{"formula": "Cr4ZnSiC2", "sg": "P-6m2", "xc": "PBEsol", "lattice constant a [Å]": 2.823, "lattice constant c [Å]": 12.19, "density [g/cm³]": 6.429, "mean distance to the nearest neighbour [Å]": 2.095, "shortest distance from C to its first shell of neighbours [Å]": 1.921, "longest distance from C to its first shell of neighbours [Å]": 1.972}
{"formula": "TiW2NbC4", "sg": "Pmm2", "xc": "r2SCAN", "lattice constant a [Å]": 2.972, "lattice constant b [Å]": 5.632, "lattice constant c [Å]": 5.182, "density [g/cm³]": 10.65, "mean distance to the nearest neighbour [Å]": 2.189, "shortest distance from Nb to its first shell of neighbours [Å]": 2.247}
{"formula": "GeCr2O4", "sg": "I212121", "xc": "PBE+U", "lattice constant a [Å]": 5.832, "lattice constant b [Å]": 10.06, "lattice constant c [Å]": 11.77}
{"formula": "rutile VO2", "sg": "P42/mnm", "case": "at 2.5 GPa", "experimental value": "VO2 (rutile, P42/mnm) at ambient pressure: a = 4.54 Å (X-ray diffraction), density 4.67 g/cm³", "xc": "r2SCAN", "lattice constant a [Å]": 4.554, "lattice constant c [Å]": 2.765, "density [g/cm³]": 4.802, "mean distance to the nearest neighbour [Å]": 1.899, "shortest distance from V to its first shell of neighbours [Å]": 1.899, "longest distance from V to its first shell of neighbours [Å]": 1.919}
{"formula": "LaRh2As2", "sg": "P4/nmm", "experimental value": "a = 4.314, c = 9.88 Å (CaBe2Ge2-type tetragonal, 300 K, x-ray diffraction)", "xc": "r2SCAN", "lattice constant a [Å]": 4.326, "lattice constant c [Å]": 9.936, "density [g/cm³]": 8.834, "mean distance to the nearest neighbour [Å]": 2.636, "shortest distance from As to its first shell of neighbours [Å]": 2.454, "longest distance from As to its first shell of neighbours [Å]": 2.551}
{"formula": "HfTiNb2Si4", "sg": "Pm", "case": "-1.5% biaxial strain in the (100) plane", "xc": "r2SCAN", "lattice constant a [Å]": 5.124, "lattice constant b [Å]": 3.661, "lattice constant c [Å]": 6.492, "density [g/cm³]": 7.152, "mean distance to the nearest neighbour [Å]": 2.489, "shortest distance from Nb to its first shell of neighbours [Å]": 2.580}
{"formula": "europium rhodium silicide EuRhSi", "sg": "Pnma", "xc": "PBE+U", "lattice constant a [Å]": 7.430, "lattice constant b [Å]": 4.479, "lattice constant c [Å]": 7.014}
{"formula": "HgZnSTe", "sg": "Pmm2", "case": "(001) plane strained biaxially by -0.8%", "xc": "PBE", "lattice constant a [Å]": 4.196, "lattice constant b [Å]": 4.298, "lattice constant c [Å]": 6.170, "density [g/cm³]": 6.353, "mean distance to the nearest neighbour [Å]": 2.533, "shortest distance from Te to its first shell of neighbours [Å]": 2.648}
{"formula": "4H-SiC", "case": "(0001) plane strained biaxially by +1%", "experimental value": "unstrained SiC (4H, P63mc): a = 3.081, c = 10.085 Å, density 3.2 g/cm³", "xc": "PBE", "lattice constant a [Å]": 3.125, "lattice constant c [Å]": 10.11, "density [g/cm³]": 3.115, "mean distance to the nearest neighbour [Å]": 1.904, "shortest distance from Si to its first shell of neighbours [Å]": 1.901, "longest distance from Si to its first shell of neighbours [Å]": 1.910}
{"formula": "lithium vanadium oxide Li3VO4", "sg": "Pmn21", "case": "+1.6% uniaxial strain parallel to [010]", "experimental value": "Li3VO4 (Pmn21): a = 6.336, b = 5.456, c = 4.96 Å (powder X-ray diffraction, on the paper's own axes)", "xc": "PBE", "lattice constant a [Å]": 6.318, "lattice constant b [Å]": 5.560, "lattice constant c [Å]": 4.980, "density [g/cm³]": 2.577, "mean distance to the nearest neighbour [Å]": 1.822, "shortest distance from V to its first shell of neighbours [Å]": 1.725}
{"formula": "BaSrZrTiO6", "sg": "Pmmm", "case": "-2.4% uniaxial strain parallel to [010]", "xc": "PBE", "lattice constant a [Å]": 4.137, "lattice constant b [Å]": 5.632, "lattice constant c [Å]": 5.816, "density [g/cm³]": 5.637, "mean distance to the nearest neighbour [Å]": 2.164, "shortest distance from Sr to its first shell of neighbours [Å]": 2.816}
{"formula": "scandium indium gallium oxide ScInGa2O6", "sg": "R3", "case": "(0001) plane strained biaxially by +3%", "xc": "PBE", "lattice constant a [Å]": 5.438, "lattice constant c [Å]": 13.69, "density [g/cm³]": 5.616, "mean distance to the nearest neighbour [Å]": 2.019, "shortest distance from Ga to its first shell of neighbours [Å]": 1.983, "longest distance from Ga to its first shell of neighbours [Å]": 2.193}
{"formula": "Co-Ag-Cu-Al compound CoAgCu2Al6", "sg": "P3m1", "case": "-0.8% uniaxial strain parallel to [0001]", "xc": "PBEsol", "lattice constant a [Å]": 4.144, "lattice constant c [Å]": 9.937, "density [g/cm³]": 5.122, "mean distance to the nearest neighbour [Å]": 2.412, "shortest distance from Cu to its first shell of neighbours [Å]": 2.408, "longest distance from Cu to its first shell of neighbours [Å]": 2.852}
{"formula": "TiSn2S3Se3", "sg": "P3m1", "case": "(0001) plane strained biaxially by -0.8%", "xc": "r²SCAN+D3(BJ)", "lattice constant a [Å]": 3.626, "lattice constant c [Å]": 18.16, "density [g/cm³]": 4.965, "mean distance to the nearest neighbour [Å]": 2.574, "shortest distance from Ti to its first shell of neighbours [Å]": 2.567, "longest distance from Ti to its first shell of neighbours [Å]": 2.568}
{"formula": "Al3B5N8", "sg": "Cm", "case": "-1% uniaxial strain parallel to [100]", "xc": "r2SCAN", "lattice constant a [Å]": 9.578, "lattice constant b [Å]": 5.526, "lattice constant c [Å]": 4.825, "density [g/cm³]": 3.422, "mean distance to the nearest neighbour [Å]": 1.636, "shortest distance from B to its first shell of neighbours [Å]": 1.574}
{"formula": "copper molybdenum nitride CuMoN2", "sg": "P63/mmc", "xc": "PBEsol", "lattice constant a [Å]": 2.893, "lattice constant c [Å]": 10.52, "density [g/cm³]": 8.169, "mean distance to the nearest neighbour [Å]": 2.105}
{"formula": "Zr4O7Te", "sg": "Pmm2", "xc": "PBEsol", "lattice constant a [Å]": 3.494, "lattice constant b [Å]": 3.768, "lattice constant c [Å]": 12.81, "density [g/cm³]": 5.950, "mean distance to the nearest neighbour [Å]": 2.106, "shortest distance from O to its first shell of neighbours [Å]": 1.978}
{"formula": "bismuth aluminum oxide BiAlO3", "sg": "R3m", "case": "(0001) plane strained biaxially by +1.2%", "experimental value": "unstrained BiAlO3 (perovskite, R3c): density 8.201 g/cm³ (from unit-cell volume)", "xc": "r2SCAN", "lattice constant a [Å]": 5.434, "lattice constant c [Å]": 6.699, "density [g/cm³]": 8.258, "mean distance to the nearest neighbour [Å]": 1.948, "strain normal to the (0001) plane [%]": -0.272}
{"formula": "gallium aluminum nitride Ga2AlN3", "sg": "Imm2", "xc": "r2SCAN", "lattice constant a [Å]": 3.151, "lattice constant b [Å]": 9.452, "lattice constant c [Å]": 4.451, "density [g/cm³]": 5.221, "mean distance to the nearest neighbour [Å]": 1.907, "shortest distance from Al to its first shell of neighbours [Å]": 1.885}
{"formula": "wurtzite MgO", "sg": "P63mc", "case": "pressurized to 3 GPa", "experimental value": "MgO (magnesia, Fm-3m) at ambient pressure: density 3.58 g/cm³", "xc": "PBEsol", "lattice constant a [Å]": 3.465, "lattice constant c [Å]": 4.162, "density [g/cm³]": 3.093, "mean distance to the nearest neighbour [Å]": 2.001, "shortest distance from O to its first shell of neighbours [Å]": 2.001, "longest distance from O to its first shell of neighbours [Å]": 2.081}
{"formula": "copper silver aluminum selenide CuAgAl2Se4", "sg": "I-4", "case": "(001) plane strained biaxially by +1%", "xc": "PBEsol", "lattice constant a [Å]": 5.779, "lattice constant c [Å]": 10.96, "density [g/cm³]": 4.913, "mean distance to the nearest neighbour [Å]": 2.435, "shortest distance from Cu to its first shell of neighbours [Å]": 2.424, "longest distance from Cu to its first shell of neighbours [Å]": 2.424}
{"formula": "TiSSe", "case": "sheet", "xc": "PBEsol", "lattice constant a [Å]": 3.402, "lattice constant b [Å]": 5.917, "mean distance to the nearest neighbour [Å]": 2.433, "height between the outermost atoms [Å]": 3.152, "shortest distance from Ti to its first shell of neighbours [Å]": 2.382, "longest distance from Ti to its first shell of neighbours [Å]": 2.551}
{"formula": "ordered In0.375Al0.625Sb", "sg": "Cm", "xc": "PBEsol", "lattice constant a [Å]": 29.11, "lattice constant b [Å]": 4.458, "lattice constant c [Å]": 7.686, "density [g/cm³]": 4.858, "mean distance to the nearest neighbour [Å]": 2.689, "β of the conventional cell [°]": 94.94}
{"formula": "Ti-W-Al compound TiWAl", "sg": "Fmm2", "xc": "PBEsol", "lattice constant a [Å]": 4.610, "lattice constant b [Å]": 13.96, "lattice constant c [Å]": 8.749, "density [g/cm³]": 9.154, "mean distance to the nearest neighbour [Å]": 2.674, "shortest distance from Ti to its first shell of neighbours [Å]": 2.673}
{"formula": "HgSnSeTe", "sg": "P4/mmm", "xc": "PBEsol", "lattice constant a [Å]": 4.165, "lattice constant c [Å]": 6.149, "density [g/cm³]": 8.185, "mean distance to the nearest neighbour [Å]": 2.945}
{"formula": "Pt-Ni-Al compound PtNiAl2", "sg": "P21", "xc": "PBEsol", "lattice constant a [Å]": 4.727, "lattice constant b [Å]": 4.761, "lattice constant c [Å]": 4.731, "density [g/cm³]": 9.599, "mean distance to the nearest neighbour [Å]": 2.457, "β of the conventional cell [°]": 90.44}
{"formula": "inverse spinel Mg2SnO4", "sg": "Imma", "experimental value": "Mg2SnO4 (Fd-3m): density 4.74 g/cm³", "xc": "PBE", "lattice constant a [Å]": 6.119, "lattice constant b [Å]": 6.289, "lattice constant c [Å]": 8.697, "density [g/cm³]": 4.591, "mean distance to the nearest neighbour [Å]": 2.041, "shortest distance from Sn to another atom [Å]": 2.053}
{"formula": "TaNb3O8", "sg": "Cmmm", "case": "+1% biaxial strain in the (001) plane", "xc": "PBEsol", "lattice constant a [Å]": 7.021, "lattice constant b [Å]": 7.031, "lattice constant c [Å]": 5.728, "density [g/cm³]": 6.902, "mean distance to the nearest neighbour [Å]": 2.024, "shortest distance from O to its first shell of neighbours [Å]": 2.014}
{"formula": "In6Se7", "sg": "P21/m", "case": "-1.6% uniaxial strain along [010]", "experimental value": "In6Se7 (P21/m): a = 9.433, b = 4.068 Å (300 K, powder X-ray diffraction, on the paper's own axes)", "xc": "r2SCAN", "lattice constant a [Å]": 9.568, "lattice constant b [Å]": 4.030, "lattice constant c [Å]": 18.02, "density [g/cm³]": 6.041, "mean distance to the nearest neighbour [Å]": 2.727, "shortest distance from Se to its first shell of neighbours [Å]": 2.657}
{"formula": "manganese zirconium titanium oxide Mn2ZrTiO6", "sg": "R3", "xc": "PBEsol", "lattice constant a [Å]": 5.239, "lattice constant c [Å]": 14.14, "density [g/cm³]": 5.113, "mean distance to the nearest neighbour [Å]": 1.986}
{"formula": "ordered AlAs0.2Sb0.8", "sg": "R3m", "case": "(0001) plane strained biaxially by +2%", "xc": "PBEsol", "lattice constant a [Å]": 4.381, "lattice constant c [Å]": 52.03, "density [g/cm³]": 4.014, "mean distance to the nearest neighbour [Å]": 2.625, "shortest distance from Al to its first shell of neighbours [Å]": 2.472, "longest distance from Al to its first shell of neighbours [Å]": 2.680}
{"formula": "vanadium tin selenide VSnSe4", "sg": "P-3m1", "case": "(0001) plane strained biaxially by +2.25%", "xc": "PBE+D3(BJ)", "lattice constant a [Å]": 3.731, "lattice constant c [Å]": 11.35, "density [g/cm³]": 5.893, "mean distance to the nearest neighbour [Å]": 2.630, "shortest distance from V to its first shell of neighbours [Å]": 2.559, "longest distance from V to its first shell of neighbours [Å]": 2.559}